Simulation summary

| Crystal | Space group | Case | Theory | Remark | Result | experiment |
|---|---|---|---|---|---|---|
| rhombohedral Al<sub>2</sub>GaInO<sub>6</sub> | R3, #146 | - | r2SCAN | - | cell parameter a 5.020 Å; lattice constant c 13.41 Å; density ρ 5.692 g/cm3; average nearest-neighbor distance 1.917 Å; min. O–1NN distance 1.884 Å; maximum distance from O to its first-shell neighbors 2.263 Å | - |
| γ-titanium monohydride | P4<sub>2</sub>/mmc, #131 | biaxial ε<sub>∥</sub> = +1.2%, (001) plane | PBEsol | - | electronic density of states near the Fermi level (within about 0.2 eV) 0.578 states/eV per atom; mean Fermi speed 2.477 10⁵ m/s; elastic strain energy 1.584 meV atom⁻¹; avg. in-plane stress (+ = tension) 2.246 GPa | - |
| rhombohedral FeVO<sub>3</sub> | R3, #146 | - | PET-OMat-S (machine-learned potential) | without LO-TO splitting | highest Γ-point phonon frequency 755 cm^-1 | - |
| trigonal Sn<sub>2</sub>AgAu<sub>2</sub> | P3m1, #156 | - | PBEsol | - | average volume per atom 22 Å3/atom | - |
| BaPbHf2O6 | P4/mmm | -1.5% biaxial strain in the (001) plane | TPSS | - | calculated E<sub>gap</sub> 3.5 eV | - |
| monoclinic Nb<sub>2</sub>TaN<sub>3</sub> | C2/m, #12 | - | revPBE | - | calculated E<sub>gap</sub> 0.0 eV | - |
| hexagonal Pt<sub>6</sub>VSi<sub>6</sub> | P6/mmm, #191 | P = 10 GPa | PBEsol | - | cell parameter a 5.352 Å; lattice constant c 7.570 Å; density ρ 12.29 g/cm3; average nearest-neighbor distance 2.451 Å; mean distance d<sub>avg</sub> of the 2 nearest atoms from the V site 2.563 Å | - |
| tetragonal Cu<sub>4</sub>RbS<sub>3</sub> | P4/mmm, #123 | - | TPSS | - | calculated E<sub>gap</sub> 0.0 eV | - |
| YScGaN3 | P3m1 | -3% biaxial strain in the (0001) plane, other dimensions held | HSE06 | - | calculated E<sub>gap</sub> 1.8 eV | - |
| trigonal ordered Hg<sub>0.5</sub>Zn<sub>0.5</sub>S | P3m1, #156 | under uniaxial strain of +1.6% in the [0001] direction, other dimensions fixed | PBE | - | softest optical mode frequency at q = 0 (negative if unstable) 40.90 cm^-1 | - |
| orthorhombic CSi<sub>5</sub> | Imm2, #44 | - | PBEsol | - | formation energy from the elements 0.1 eV atom⁻¹ | - |
| cubic Al<sub>12</sub>Mo | Im-3, #204 | [110]–[001] shear strain: +2.25% | PET-OMat-S (machine-learned potential) | - | elastic strain energy 1.310 meV atom⁻¹; shear stress 1.114 GPa | - |
| Mn5Ga3 | P63/mcm | - | PET-OMat-S (machine-learned potential) | - | formation energy from the elements 0.0 eV atom⁻¹ | - |
| NaTl-type CdLi | - | - | LDA (VWN) | - | electronic density of states near the Fermi level (within about 0.2 eV) 0.341 states/eV per atom; mean Fermi speed 9.994 10⁵ m/s | - |
| trigonal Al<sub>2</sub>GaInSb<sub>4</sub> | P3m1, #156 | - | PBEsol | - | formation energy from the elements -0.1 eV atom⁻¹ | - |
| cubic Co<sub>2</sub>W | Fd-3m, #227 | - | PET-OMat-S (machine-learned potential) | - | polycrystalline longitudinal sound velocity 5.307 km s⁻¹; isotropic aggregate V<sub>S</sub> 2.933 km s⁻¹; θ<sub>D</sub> from elastic constants 425.0 K | - |
| hexagonal HfSiC<sub>2</sub> | P6<sub>3</sub>mc, #186 | - | PBE | - | calculated min. direct gap 1.086 eV | - |
| NaNO2 | Imm2 | +2% uniaxial strain along [010] | HSE06@PBE | - | calculated min. direct gap 4.578 eV | unstrained NaNO2 (Imm2): optical gap = 3.22 eV (77 K, optical absorption onset) |
| β-silicon nitride | P6<sub>3</sub>/m, #176 | - | r²SCAN+rVV10 | - | calculated min. direct gap 5.180 eV | Si3N4 (γ, spinel, Fd-3m): band gap = 5.05 eV |
| tetragonal VHfCu<sub>2</sub>O<sub>4</sub> | P4/mmm, #123 | - | LAK | - | electronic density of states near the Fermi level (within about 0.2 eV) 0.245 states/eV per atom; spin polarization around the Fermi energy -21.88 %; maximum spin magnetic moment on a single atom 2.423 μ_B | - |
| monoclinic ordered Sn<sub>0.5</sub>Si<sub>0.5</sub>O<sub>2</sub> | C2, #5 | biaxial ε<sub>∥</sub> = -2.4%, (010) plane | PBEsol | - | m<sub>e</sub>* 0.63 m_e | - |
| Fe2CoPd | Cmcm | - | PBE | - | electronic density of states near the Fermi level (within about 0.2 eV) 0.707 states/eV per atom; spin polarization around the Fermi energy -58.29 %; maximum spin magnetic moment on a single atom 2.728 μ_B | - |
| tetragonal LuS<sub>2</sub> | P4/nmm, #129 | - | HSE06 | - | calculated E<sub>gap</sub> 0.0 eV | - |
| tetragonal niobium phosphide | I4<sub>1</sub>md, #109 | - | PBE | doubtful | elastic stiffness c44 92.02 GPa; Poisson's ratio ν<sub>H</sub> in the Hill approximation 0.271; polycrystalline longitudinal sound velocity 7.090 km s⁻¹; isotropic aggregate V<sub>S</sub> 3.974 km s⁻¹; θ<sub>D</sub> from elastic constants 522.4 K | C44 = 109 GPa (tetragonal non-centrosymmetric, single crystal, 77 K, ultrasound pulse-echo) |